We ran CHGNet 0.3.0 (machine-learned potential) on a freestanding sheet of indium telluride InTe (remark: without LO-TO splitting) and found that its highest optical phonon frequency at Γ is 167 cm-1.
We ran DFT-PBEsol on SrAgSF (space group P4/nmm) (-3.6% strain applied along the [001] axis) (remark: without LO-TO splitting) and found that its highest optical phonon frequency at Γ is 311 cm-1.
When the platinum nickel titanium silicide PtNi3TiSi (space group P3m1) is calculated with DFT-PBE (remark: doubtful: it includes the strain energy of another functional's geometry), the formation energy is -0.44 eV/atom.
We ran DFT-PBEsol on the lead hafnium niobium oxide Pb2HfNbO6 (space group P4/mmm) (+1% strain applied along the [001] axis) and found that its average Poisson strain is -0.235 %.
We ran DFT-HSE06 on the copper gallium aluminum oxide Cu2GaAlO4 (space group P-3m1) and found that its computed band gap is 2.70 eV. When CuAl0.5Ga0.5O2 (alloy, R-3m) is measured, the band gap is 2.84 eV (optical absorption).
We ran DFT-PBEsol on In3P2Sb (space group Imm2) (remark: doubtful: it includes the strain energy of another functional's geometry) and found that its formation energy is -0.12 eV/atom.
When Sr2ZrHfO6 (space group Amm2) (at 2 GPa) is calculated with DFT-PBEsol, the V/N is 13.8 Å^3/atom.
We ran DFT-HSE06 on Sn4GeS3Te2 (space group Cm) (+4.5% strain applied along the [010] axis) and found that its computed band gap is 0.00 eV.
When Sc2Al2C2Si (space group R3m) is calculated with DFT (LDA), the computed band gap is 0.00 eV.
When In4TeSeS2 (space group P3m1) (P3m1 atomic arrangement with 12% mixed pairs) is calculated with PBE+D3(BJ), the formation energy is -0.45 eV/atom.
When the lithium gallium vanadium oxide LiGaV2O7 (space group C2) is calculated with PBE+U, the computed gap between occupied and unoccupied bands at the sampled k-points (may overestimate the band gap, reported as 0 below 0.1 eV) is 2.76 eV.
We ran DFT-r2SCAN on the hafnium zirconium oxide HfZrO4 (space group I-4m2) (under +1.5% shear between [110] and [001]) and found that its total (electronic + ionic) dielectric constant is 13.9. Measurements on Hf0.5Zr0.5O2 (alloy) find a static permittivity of 61 (10 nm film, 1 kHz, zero bias, oxygen-deficient (0.1 s ozone dose), mixed orthorhombic/tetragonal, small-signal capacitance).
We ran SevenNet-0 (machine-learned potential) on Zr6Au2Cu (space group C2/m) (+1.2% shear strain between [010] and [100]) and found that its strain energy is 0.207 meV atom⁻¹ and its shearing stress (τ) is 0.263 GPa.
When CdHg3STe3 (space group Pmm2) (+1.5% strain applied along the [100] axis) is calculated with Stillinger-Weber (force field), the V/N is 31.5 Å^3/atom.
We ran TPSS on the zirconium titanium nitride ZrTi2N3 (space group C2/m) (-1.2% (010) biaxial strain) and found that its DOS within ~0.4 eV of EF is 0.386 states/eV per atom.
When rock-salt HfN (space group Fm-3m) is calculated with DFT-PBEsol, the elastic stiffness coefficient c44 is 126.3 GPa, the Hill-averaged Poisson ratio is 0.254, the vL (polycrystal) is 6.090 km s⁻¹, the transverse sound velocity vt of the polycrystalline aggregate is 3.496 km s⁻¹ and the Debye temperature from elastic constants is 514.9 K. When HfN (Fm-3m) is measured, the C44 is 150 GPa (295 K, neutron scattering), the Poisson's ratio is 0.25 (cubic) and the Debye temperature is 421 K (B1, calorimetric, computed per mole of metal atoms only, low-temperature specific heat).